Simulation summary

Formula & Symmetry & Case & Method & Average volume per atom [Å³ per atom] & experiment \\
\hline
A15 Ta$_{3}$Sb & - & - & PET-OMAD-S (machine-learned potential) & 18 & volume = 18.24 Å³/atom (diffraction) \\
PdNiSi$_{2}$ & P2$_{1}$/m, No. 11 & - & DFT (LDA) & 13 & - \\
BaB$_{6}$ (barium hexaboride) & Pm$\bar{3}$m, No. 221 & -2.4% (110) biaxial strain & DFT-PBEsol & 10 & unstrained BaB6 (Pm-3m): volume = 11.11 Å³/atom (diffraction) \\
Ca$_{3}$Hf$_{3}$Al$_{2}$C$_{2}$ & P$\bar{4}$m2, No. 115 & [110] axis strained uniaxially by +1% & DFT-PBE & 21 & - \\